First-principles data

* EuPd$_2$Ge$_2$ (No. 129), ε$_{biax}$ = -0.75% in the (110) plane: DFT-PBE largest single-site spin moment (m$_{max}$) 6.485 Bohr magnetons, strain-induced change in total energy 0.781 meV per atom, average in-plane normal stress (+ tensile, − compressive) -0.718 GPa
* Y3Sc2AlN6 (P3m1): DFT-PBE volume 12.6 A^3/atom
* Sn2CSi2 (R3m): DFT-r2SCAN computed E$_{gap}$ 0.00 eV
* pyrite-type PdS2 (Pa-3): LAK computed E$_{gap}$ 0.00 eV [observed: PdS2 (Pbca): band gap 0.7 eV]
* Li2TaNbO6 (R-3), at 5 GPa: DFT-PBE (remark: doubtful) harmonic average of the effective mass of holes over crystal directions 1.753 m_0
* CdI2-type HfSe$_2$: SCAN computed E$_{gap}$ 0.55 eV [observed: band gap 1.13 eV (1T octahedral layered)]
* B2 TiRh: DFT-PBE N(E) within ~0.2 eV of E$_F$ 1.369 states/eV per atom, mean magnitude of the group velocity on the Fermi surface 3.526 10⁵ m/s
* Ti$_2$Si$_3$C$_5$ (No. 156): SevenNet-0 (machine-learned potential) elastic stiffness coefficient c$_{44}$ 31.18 GPa, Poisson's ratio (Hill) 0.370, longitudinal wave velocity of the polycrystalline aggregate 9.135 km s⁻¹, polycrystalline shear wave velocity 4.145 km s⁻¹, θ$_D$ from the mean sound velocity 617.4 K
* HfSn$_3$O$_8$ (No. 12), ε$_{biax}$ = +1.6% in the (001) plane: DFT-PBE harmonic average of the effective mass of holes over crystal directions 1.701 m_0
* In$_2$AlGaN$_4$ (No. 156), uniaxially strained by +0.8% along [11$\bar{2}$0]: DFT-PBEsol computed E$_{gap}$ 0.59 eV
* Ti$_5$Co$_{11}$ (No. 99): AM05 net spin moment 0.30 μB per atom
* zinc-blende GaSb (F-43m): PET-OMat-S (machine-learned potential) empirically estimated Vickers hardness 4.515 GPa, longitudinal wave velocity of the polycrystalline aggregate 4.018 km s⁻¹, polycrystalline shear wave velocity 2.376 km s⁻¹, θ$_D$ from the mean sound velocity 252.1 K [observed: Knoop hardness 4.5 GPa, longitudinal speed of sound 4.26 km/s (298 K), transverse speed of sound 2.52 km/s, Debye temperature 265 K]